Task: estimate the PBEsol result for CsMnP [P4/nmm, #129] (antiferromagnetic order between adjacent (001) planes).
Answer: net moment 0.0 μB/atom

Q: What does PET-OMat-S (machine-learned potential) give for Ni2AsSb [Cm]?
A: The shear modulus (Hill average) is 39.61 GPa and the Young's modulus (Hill average) is 106.4 GPa.

Q: What does r2SCAN+rVV10 give for WMoS4 [P-6m2] (+2% biaxial strain in the (0001) plane) (remark: without LO-TO splitting)?
A: The top optical phonon is 461 cm-1.

Task: estimate the EAM (force field) result for TaWCo6 [P-6m2, #187] (biaxially strained by +1.5% in the (0001) plane, cell otherwise fixed).
Answer: energy relative to the unstrained cell 8.469 meV/atom and mean in-plane stress, positive in tension 7.152 GPa

Task: estimate the r²SCAN result for Ag3CoO3 [P42/mnm, #136].
Answer: net moment 0.0 μB/atom

Task: estimate the PBE result for VNbO4 [I-4m2] (+0.5% biaxial strain in the (001) plane).
Answer: theoretical band gap 0.0 eV

Q: What does PBEsol give for SrTiO3 [P4mm]?
A: The volume is 12 Å³/atom.
Experimentally, SrTiO3 (Pm-3m) has a volume of 11.91 Å³/atom (diffraction).

Q: What does PBE give for cubic strontium cobaltate (biaxially strained by -3% in the (001) plane, cell otherwise fixed)?
A: The net moment is 0.5 μB/atom.
Experimentally, unstrained SrCoO3 (cubic perovskite, Pm-3m) has a saturation moment per atom of 0.5 μB.